r2SCAN meta-GGA gives BaSrAu4 in Immm an imaginary part of the interband dielectric function at 3 eV of 6.1 and an imaginary part of the interband dielectric function at 5 eV of 5.0.
r2SCAN meta-GGA predicts that BaPd₃ in R-3m has a compression modulus of 93 GPa.
HSE06 hybrid DFT predicts that tetragonal SrHfO3 in I4/mcm has a theoretical lowest direct bandgap of 5.79 eV, a theoretical fundamental gap including spin–orbit effects of 5.64 eV and a theoretical lowest direct energy gap with spin–orbit effects of 5.65 eV. Experiment gives SrHfO3 (Pnma) a band gap of 6.1 eV (film, spectroscopic ellipsometry). Experiment gives SrHfO3 (cubic perovskite, Pm-3m) a band gap of 6.1 eV.
r2SCAN meta-GGA gives Mg₈In₂Sb in C2/m a mean net atomic charge of Mg from Bader analysis of 1.01 e, a mean net atomic charge of In from Bader analysis of -2.62 e and a mean net atomic charge of Sb from Bader analysis of -2.87 e.
r2SCAN meta-GGA predicts that Y7Hf in Fm-3m has an Y 4d electron count per atom (filled states) of 2.1, an Y 4d-band center vs. EF (occupied states) of -1.01 eV, a Hf 5d electron count per atom (filled states) of 2.8 and a Hf 5d-band center vs. EF (occupied states) of -0.92 eV.
r2SCAN meta-GGA predicts that Sr3Pd3Al8 in Immm has a compression modulus of 49 GPa.
r2SCAN+rVV10 predicts that CsNaPdBi₂ in Cmcm has a formation energy from the elements of -0.44 eV/atom.
r2SCAN meta-GGA predicts that LaPtInGa₂ in P4/nmm has an unscreened intraband plasma energy of 4.71 eV, a minimum unscreened plasma energy over polarizations of 2.87 eV, an energy of the lowest plasmon mode of 12.99 eV, a −ε′/ε″ (633 nm) of 0.14, a solar absorptivity of the opaque material of 39 % and a daylight transmittance of a 10 nm film of 20 %.
r2SCAN meta-GGA predicts that MgCu₄P₃ in P4/mmm has an absolute value of the nuclear quadrupole coupling constant of copper of 6.67 MHz and a max. NQR freq. (Cu) of 3.80 MHz.
r2SCAN meta-GGA predicts that SmFe4Al8 in I4/mmm has a rigidity modulus of 86.5 GPa, a Young's modulus of elasticity of 207 GPa, a lateral contraction ratio ν of 0.20, a density of 5.09 g/cm³, a bulk modulus of elasticity of 114 GPa and a universal anisotropy index (5G_V/GR + KV/KR − 6) of 0.27.
r2SCAN+rVV10 gives Co₂TaTe₂ in Pnma an elastic stiffness constant C11 of 48.8 GPa, an elastic stiffness constant C12 of 20.3 GPa, an elastic stiffness constant C13 of 17.6 GPa, an elastic stiffness constant C22 of 153 GPa, an elastic stiffness constant C23 of 42.8 GPa and an elastic stiffness constant C33 of 176 GPa.
r2SCAN meta-GGA gives Mg₁₆AuZn₁₂ in Cm a mean net atomic charge of Mg from Bader analysis of 1.43 e, a mean net atomic charge of Au from Bader analysis of -2.68 e and a mean net atomic charge of Zn from Bader analysis of -1.69 e.
r2SCAN meta-GGA gives Zr₄Nb₃ in P2₁/m a Zr-4d N(EF) per eV per Zr atom of 1.20 and a Nb-4d N(EF) per eV per Nb atom of 1.13.
r2SCAN+U gives Ra₂YMoO₆ in Immm an absolute value of the nuclear quadrupole coupling constant of molybdenum of 7.26 MHz and a max. NQR freq. (Mo) of 2.10 MHz.
r2SCAN meta-GGA gives Sc₅Ni₄Ge₄Si₂ in Immm a resistivity–mean free path product along the worst axis of 60.0 ×10⁻¹⁶ Ω m².
r2SCAN meta-GGA gives VIr in Cmmm a mean net atomic charge of V from Bader analysis of 1.19 e and a mean net atomic charge of Ir from Bader analysis of -1.19 e.